Calculations on Ag3TaSSe3 [#160] (ε_biax = -2.25% in the (0001) plane, all other strains zero) with r2SCAN yield a low-frequency dielectric constant of 5.
With r2SCAN, we obtain for LaTiN2 [#123] a density of states within about 0.2 eV of the Fermi energy of 0.348 states/eV per atom, an average Fermi velocity of 3.392 10⁵ m/s, an intraband plasma frequency ωp (isotropic average) of 3.025 eV, a bare in-plane plasma frequency ωp,ab of 1.950 eV, an ωp ∥ c of 4.455 eV and a directionally averaged resistivity–mean free path product of 23.86 10⁻¹⁶ Ω m².
Calculations on Cs2SrPb2Se4 [#12] (-0.5% isotropic strain within the (001) plane) with PBEsol yield a mean atomic volume of 35 A^3/atom.
With r2SCAN+D3(BJ), we obtain for Zr4P2Se3S [#6] (uniaxial strain ε = -0.75% along [100]) a frequency of the lowest Γ-point optical mode (negative values denote imaginary frequencies) of 91.37 cm⁻¹.
Calculations on LiAgPb2I6 [#146] (under an applied pressure of 4 GPa) with PET-OMat-S (machine-learned potential) yield a mean atomic volume of 33 A^3/atom.
With PET-OMat-S (machine-learned potential), we obtain for PtCd5 [#187] a frequency of the lowest Γ-point optical mode (negative values denote imaginary frequencies) of 21.59 cm⁻¹.
With PET-OMat-S (machine-learned potential), we obtain for BaYSb [#129] a mean atomic volume of 37 A^3/atom.
With r2SCAN, we obtain for CaZrTeO6 [#149] a mean atomic volume of 14 A^3/atom.
Calculations on WMoRh2 [P4/mmm] with PBEsol yield a θD^el of 471.1 K.
With PBEsol, we obtain for Nb6RhGa [#200] a frequency of the lowest Γ-point optical mode (negative values denote imaginary frequencies) of 100.5 cm⁻¹.
With PBEsol+DMFT, we obtain for Rh3In [#194] a max. long-lived d moment (PM state) of 0.083 μ_B, a highest instantaneous on-site magnetic moment of the d electrons of 1.249 μ_B and a quasiparticle mass renormalization of 1.198.
Calculations on Sc3In3Ga2N8 [#10] with r2SCAN (remark: without LO-TO splitting) yield a highest Γ-point phonon frequency of 649 cm⁻¹.
With r2SCAN+D3(BJ)-ATM, we obtain for MoSi2-type Au2Al (uniaxial strain ε = +1.6% along [110]) a mean atomic volume of 16 A^3/atom.
With HSE06, we obtain for Au2S [Pn-3m] (+0.8% uniaxial strain along [111]) a calculated VBM–CBM gap of 3.0 eV.
As measured, CuAlS2 (I-42d) has a highest zone-centre phonon of 446 cm⁻¹ (single crystal, 300 K, Raman scattering). Calculations on CuAlS2 [P-4m2] with PBEsol (remark: without LO-TO splitting) yield a highest Γ-point phonon frequency of 450 cm⁻¹.
With r2SCAN, we obtain for RbNa2YCl6 [#146] (remark: without LO-TO splitting) a highest Γ-point phonon frequency of 265 cm⁻¹.